Within DFT (LDA), trirutile Ta2VO6 (remark: not the ground state) is found to have a maximum site-projected spin moment of 2.316 Bohr magnetons.
Ba2UMnS6 (Fm-3m) was studied in SOGGA, where its maximum site-projected spin moment equals 3.759 Bohr magnetons.
Within r2SCAN+D3(BJ)-ATM, the (001) surface of Cs2VF4 (I4/mmm) (7.3 Å film) (remark: not the ground state) is found to have a maximum site-projected spin moment of 2.412 Bohr magnetons.
Within DFT-HSE06, EuPdP (P63/mmc) is found to have a maximum site-projected spin moment of 6.621 Bohr magnetons.
NaLiMnBr2Cl2 (Pm) was studied in r2SCAN+SOC, where its maximum site-projected spin moment equals 4.531 Bohr magnetons and its largest magnitude of the atomic orbital moment μL equals 0.005 Bohr magnetons.
Vanadium-site Re (Re_V) (5-fold site) in vanadium pentoxide (V2O5) (P-1) (1 in 8) was studied in DFT-HSE06 (remark: doubtful: differences from other cells or methods may come from unequal k-meshes, smearings or other settings), where its maximum site-projected spin moment equals 0.716 Bohr magnetons.
A two-dimensional structure of copper(III) fluoride (CuF3) (C2/m) (2 layers) was studied in HISS, where its maximum site-projected spin moment equals 1.334 Bohr magnetons.
Within LDA+U, a (11-20) slab of BaMnPtO6 (P312) (7.7 Å film) is found to have a maximum site-projected spin moment of 2.915 Bohr magnetons.
plutonium tribromide (PuBr3) (Cmcm) was studied in HSE06+D3(BJ), where its maximum site-projected spin moment equals 4.814 Bohr magnetons.
A neutral S-site vacancy (V_S) in a sheet of Hf3S2SeTe3 (36-atom cell) was studied in DFT (LDA), where its maximum site-projected spin moment equals 0.000 Bohr magnetons.
Within MS2, GeCu2O4 (C2/c) is found to have a maximum site-projected spin moment of 0.695 Bohr magnetons. Measurements on GeCu2O4 (I41/amd) find an ordered moment of 0.89 μB (for Cu, 2 K, neutron powder diffraction).
P-site Mo (Mo_P) in chalcopyrite-type CuPN2 (25% Mo) was studied in PBEsol+U (remark: doubtful: differences from other cells or methods may come from unequal k-meshes, smearings or other settings), where its maximum site-projected spin moment equals 0.384 Bohr magnetons.
Within DFT-PBEsol, InNiO3 (R3c) (remark: doubtful: the moment doesn't fit the electron count, so bands are partly filled on this k-mesh) is found to have a maximum site-projected spin moment of 0.717 Bohr magnetons.
A (001) slab of CrSbSe (P213) (9.4 Å film) was studied in DFT-HSE06, where its maximum site-projected spin moment equals 3.420 Bohr magnetons.
MgVO2 (C2/m) was studied in DFT-PBEsol, where its maximum site-projected spin moment equals 1.944 Bohr magnetons.
A neutral He interstitial in Ba2Cu2CoO2S2 (I4/mmm) (36-atom cell) was studied in DFT-HSE06, where its maximum site-projected spin moment equals 2.571 Bohr magnetons.
Within rVV10, a two-dimensional structure of PdCuBr6 (C2/m) (1 layer) is found to have a maximum site-projected spin moment of 0.433 Bohr magnetons.
A thin (100)-oriented layer of lanthanum vanadite (LaVO3) (about 8 Å thick) was studied in DFT-HSE06 (remark: not the ground state), where its maximum site-projected spin moment equals 1.605 Bohr magnetons.
Within r2SCAN+rVV10, NaMn3O6 (C2/m) (remark: doubtful: the run may have ended in a false, metastable or unconverged electronic or spin state) is found to have a maximum site-projected spin moment of 2.379 Bohr magnetons.
Within BEEF-vdW, AgCuFe2O4 (P-6m2) (remark: doubtful: the moment doesn't fit the electron count, so bands are partly filled on this k-mesh) is found to have a maximum site-projected spin moment of 3.945 Bohr magnetons.
Within DFT-HSE06, the (100) surface of K2NiCl4 (I4/mmm) (11.8 Å film) is found to have a maximum site-projected spin moment of 1.732 Bohr magnetons.
AgCuAsO4 (I-4) was studied in DFT (LDA), where its maximum site-projected spin moment equals 0.423 Bohr magnetons.
Within DFT-HSE06, Ru substituting for Si in Ba3SiO5 (I4/mcm) (1 in 4) (remark: doubtful: differences from other cells or methods may come from unequal k-meshes, smearings or other settings) is found to have a maximum site-projected spin moment of 1.043 Bohr magnetons.
Within HSE12s, a thin (010)-oriented layer of Hf4O (about 14 Å thick, with Ti for the outermost Hf) is found to have a maximum site-projected spin moment of 1.191 Bohr magnetons.